Benchmark for Sr11Os4O24 (C2/c)

Volume. Measurements give 14.42 Å³/atom (diffraction). Calculations give 14.05 Å³/atom with r2SCAN meta-GGA.